HSE06 run on RbLiCdS2 (space group I-4m2) finished: calculated largest eigenvalue gap in the neighborhood of the Fermi level = 3.054 eV, calculated occupied-unoccupied gap = 3.054 eV
HSE06 run on In2Ga3P3S3 (space group Pm), neutral Vac_{S} (2-fold site), periodic cell with 33 atoms finished: calculated largest eigenvalue gap in the neighborhood of the Fermi level = 1.573 eV, calculated occupied-unoccupied gap = 1.573 eV
DD-RSH-CAM run on K2ScBiTe4 (space group P2/m) finished: calculated largest eigenvalue gap in the neighborhood of the Fermi level = 2.117 eV, calculated occupied-unoccupied gap = 2.117 eV
HSE06 run on RbGaCr2O8 (space group C2/m, No. 12), K replacing Rb, substituted fraction x = 1/4 finished: calculated largest eigenvalue gap in the neighborhood of the Fermi level = 3.759 eV, calculated occupied-unoccupied gap = 3.759 eV
r²SCAN+rVV10 run on Lu3TaO7 (space group C2221), La substituting for Lu (7-fold site), 1 in 12 finished: calculated largest eigenvalue gap in the neighborhood of the Fermi level = 3.712 eV, calculated occupied-unoccupied gap = 3.712 eV
HSE06 run on pyrochlore La2Sn2O7, C_{O} (next to 2 Sn), substitution level 1/28 finished: calculated largest eigenvalue gap in the neighborhood of the Fermi level = 2.333 eV, calculated occupied-unoccupied gap = 2.333 eV, total magnetic moment per cell = 2 μ_B [measured: undoped La2Sn2O7 (pyrochlore, Fd-3m): band gap = 4.3 eV]
PBEsol run on CaSnN2 (space group R-3m), neutral Ca-on-Sn antisite, 28-atom cell (remark: doubtful: the moment doesn't fit the electron count, so bands are partly filled on this k-mesh) finished: calculated largest eigenvalue gap in the neighborhood of the Fermi level = 1.782 eV, calculated occupied-unoccupied gap = 0.000 eV [measured: undoped CaSnN2 (R-3m): band gap = 2.3 eV (UV-vis diffuse reflectance)]
HSE06 run on Sr2AuBiO6 (space group C2/m) finished: calculated largest eigenvalue gap in the neighborhood of the Fermi level = 3.076 eV, calculated occupied-unoccupied gap = 3.076 eV
MN15 run on PtN2 (space group Pa-3), Cr_{Pt}, substitution level 1/8 (remark: doubtful: the moment doesn't fit the electron count, so bands are partly filled on this k-mesh) finished: calculated largest eigenvalue gap in the neighborhood of the Fermi level = 2.290 eV, calculated occupied-unoccupied gap = 0.000 eV, total magnetic moment per cell = 3.25 μ_B, maximum local spin moment = 3.092 μ_B
HSE06 run on cinnabar HgTe finished: calculated largest eigenvalue gap in the neighborhood of the Fermi level = 1.291 eV, calculated occupied-unoccupied gap = 1.291 eV [measured: HgTe (phase not stated): band gap = 0.0 eV (zero-gap material)]
r2SCAN run on cubic BAs, Bi_{As}, substitution level 1/27 finished: calculated largest eigenvalue gap in the neighborhood of the Fermi level = 1.290 eV, calculated occupied-unoccupied gap = 1.290 eV [measured: undoped BAs (F-43m): band gap = 1.8 eV (approximate value)]
r²SCAN+rVV10 run on In3SbS6 (space group P21/m) finished: calculated largest eigenvalue gap in the neighborhood of the Fermi level = 1.848 eV, calculated occupied-unoccupied gap = 1.848 eV
HSE06 run on MgHgSeTe (space group Pmm2), neutral Vac_{Mg}, periodic cell with 32 atoms finished: calculated largest eigenvalue gap in the neighborhood of the Fermi level = 1.157 eV, calculated occupied-unoccupied gap = 0.000 eV
optB88-vdW run on tetragonal zircon BiVO4 (space group I41/amd), As substituting for Bi, 1 in 6 finished: calculated largest eigenvalue gap in the neighborhood of the Fermi level = 2.601 eV, calculated occupied-unoccupied gap = 2.601 eV
PBEsol0 run on Rb2NaHoF6 (space group I4/m), Y substituting for Ho, 1 in 4 finished: calculated largest eigenvalue gap in the neighborhood of the Fermi level = 8.124 eV, calculated occupied-unoccupied gap = 8.124 eV, total magnetic moment per cell = 12 μ_B, maximum local spin moment = 3.927 μ_B
evGW0@r²SCAN run on chalcopyrite CuGaTe2, Fe_{Cu}, substitution level 1/8 (remark: doubtful) finished: calculated largest eigenvalue gap in the neighborhood of the Fermi level = 0.549 eV, calculated occupied-unoccupied gap = 0.085 eV [measured: undoped CuGaTe2 (chalcopyrite, I-42d): band gap = 1.23 eV]
DD-r²SCANH run on MgAl2O4 spinel (space group Fd-3m), Se_{O}, x_Se = 3.12% finished: calculated largest eigenvalue gap in the neighborhood of the Fermi level = 7.170 eV, calculated occupied-unoccupied gap = 7.170 eV
HISS run on GdSiO (space group C2/m) finished: calculated largest eigenvalue gap in the neighborhood of the Fermi level = 1.289 eV, calculated occupied-unoccupied gap = 1.289 eV, maximum local spin moment = 6.925 μ_B
r2SCAN run on YBiO3 (space group C2/c), Ge_{Bi}, substitution level 1/8 finished: calculated largest eigenvalue gap in the neighborhood of the Fermi level = 1.273 eV, calculated occupied-unoccupied gap = 1.273 eV [measured: YBiO3 (defective fluorite-type cubic, Fm-3m): smallest direct gap = 3.6 eV (film, spectroscopic ellipsometry and optical transmission)]
HSE06 run on NaCoNi2O6 (space group C2/m), neutral Vac_{O} (site 1 of 2), periodic cell with 30 atoms finished: calculated largest eigenvalue gap in the neighborhood of the Fermi level = 1.307 eV, calculated occupied-unoccupied gap = 1.307 eV
HSE06 run on SnGeTe2 (space group Pm), In_{Ge} (site 2 of 2), substitution level 1/8 finished: calculated largest eigenvalue gap in the neighborhood of the Fermi level = 0.355 eV, calculated occupied-unoccupied gap = 0.000 eV
GW (G₀W₀@r²SCAN) run on KNiRhCl6 (space group P312) finished: calculated largest eigenvalue gap in the neighborhood of the Fermi level = 4.026 eV, calculated occupied-unoccupied gap = 4.026 eV
r2SCAN run on Sc5AgSe8 (space group I-4m2), Zr substituting for Sc (4-fold site), 1 in 10 finished: calculated largest eigenvalue gap in the neighborhood of the Fermi level = 1.455 eV, calculated occupied-unoccupied gap = 0.000 eV
HSE06 run on pyrochlore Ca2Ta2O7 finished: calculated largest eigenvalue gap in the neighborhood of the Fermi level = 3.791 eV, calculated occupied-unoccupied gap = 3.791 eV
HSE06 run on Ga4NPAs2 (space group P-4m2), Se_{As}, substitution level 1/8 finished: calculated largest eigenvalue gap in the neighborhood of the Fermi level = 0.620 eV, calculated occupied-unoccupied gap = 0.000 eV
HSE06 run on Ta2O5 (space group Cmmm), Te_{Ta}, x_Te = 25% finished: calculated largest eigenvalue gap in the neighborhood of the Fermi level = 1.330 eV, calculated occupied-unoccupied gap = 0.000 eV [measured: undoped Ta2O5 (phase not stated): band gap = 4.0 eV]
HSE06 run on B4PAs2Sb (space group Pmm2), neutral Vac_{P}, periodic cell with 32 atoms finished: calculated largest eigenvalue gap in the neighborhood of the Fermi level = 0.357 eV, calculated occupied-unoccupied gap = 0.000 eV
PBEsol+U run on Cs2K2ZnSb2 (space group R-3m) finished: calculated largest eigenvalue gap in the neighborhood of the Fermi level = 0.898 eV, calculated occupied-unoccupied gap = 0.898 eV
PBEsol run on Rb2FeSe2O6 (space group R-3m), In_{Fe}, substitution level 1/4 finished: calculated largest eigenvalue gap in the neighborhood of the Fermi level = 0.966 eV, calculated occupied-unoccupied gap = 0.000 eV
HSE06 run on HgB4O7 (space group Pmn21), Al substituting for Hg, 1 in 4 finished: calculated largest eigenvalue gap in the neighborhood of the Fermi level = 2.407 eV, calculated occupied-unoccupied gap = 0.000 eV
HSE06 run on Zr3TiO8 (space group Fmm2) finished: calculated largest eigenvalue gap in the neighborhood of the Fermi level = 5.070 eV, calculated occupied-unoccupied gap = 5.070 eV
HSE06 run on Li2TlI3 (space group P-4m2) finished: calculated largest eigenvalue gap in the neighborhood of the Fermi level = 3.816 eV, calculated occupied-unoccupied gap = 3.816 eV